| Compound | Space group | System | Theory | Remark | Result | measured |
|---|---|---|---|---|---|---|
| SnBaO3 | P6_3/mmc | - | rev-vdW-DF2 | - | theoretical bandgap 2.43 eV | SnBaO3 (cubic): band gap 2.95 eV (single crystal, indirect, undoped, optical absorption) |
| YSc2N3 | Immm | at 8 GPa | PET-OMAD-S (machine-learned potential) | - | atomic volume 11.7 A^3/atom | - |
| Ni2PtZrSi4 | Pm | - | WC | doubtful: it includes the strain energy of another functional's geometry | formation energy per atom -0.57 eV per atom | - |
| PbAl2BaO6 | P4/mmm | - | RPBE | doubtful: it includes the strain energy of another functional's geometry | formation energy per atom -1.86 eV per atom | - |
| Ga2AlSb3 | P3m1 | P3m1 order with 17% unlike pairs | LAK | - | theoretical min. direct gap 0.639 eV | - |
| wurtzite GaP | P63mc | - | DFT-LDA | - | C33 194.7 GPa; C44 44.11 GPa; VRH Poisson's ratio 0.242; empirically estimated Vickers hardness 8.160 GPa; polycrystalline P-wave velocity 6.147 km s⁻¹; transverse elastic wave velocity in the polycrystal 3.585 km s⁻¹ | GaP (F-43m): Poisson's ratio 0.31 (single crystal), Knoop hardness 8.24 GPa, longitudinal speed of sound 6.32 km/s (298 K), transverse speed of sound 3.75 km/s |
| ZnSrH2F2 | Cmmm | - | PET-MAD-S 1.6+D3(BJ) (machine-learned potential) | without LO-TO splitting | top zone-centre optical mode 1336 cm⁻¹ | - |
| SrCuP | P63/mmc | - | DFT (PBE) | - | atomic volume 21.1 A^3/atom | - |
| CrMn2SO7 | P2_1 | - | PBE+U | - | largest local magnetic moment (spin contribution) 4.610 μ_B | - |
| GeInSbS4 | I-4m2 | - | DFT (PBE) | - | formation energy per atom -0.23 eV per atom | - |
| GaInP2 | Pmn2_1 | -0.75% biaxial strain in the (001) plane | DFT (r2SCAN) | without LO-TO splitting | top zone-centre optical mode 373 cm⁻¹ | unstrained GaInP2 (alloy, F-43m): highest zone-centre phonon 372 cm⁻¹ (infrared transmission) |
| Ti2LaNaO6 | I-42m | - | hybrid DFT (HSE06) | - | theoretical min. direct gap 3.569 eV | - |